First-principles data

formula	symmetry	system	theory	result	measured
MnCu₄In	P6₃mc, #186	-	DFT-r2SCAN	density of states within about 0.4 eV of the Fermi energy 0.287 states/eV per atom; spin polarisation in the vicinity of the Fermi level 13.29 %; highest spin moment of any atom 4.310 μB	ordered moment 4.5 μB (for Mn, at 22 K, by neutron diffraction)
magnesium metagermanate ilmenite	-	In dopant on a Mg site, on 1 of 8 sublattice sites	DFT-PBEsol	substitution energy E_sub 4.9 eV	-
hexagonal YGaO₃	P6₃cm, #185	Mn dopant on a Ga site, on 1 of 6 sublattice sites	r²SCAN+rVV10	total magnetic moment per cell 4 μB; highest spin moment of any atom 3.368 μB	-
calcium peroxide(001) slab	Immm, #71	11.4 Å thick film	DFT-PBEsol	conduction band minimum below the vacuum level 2.1 eV	-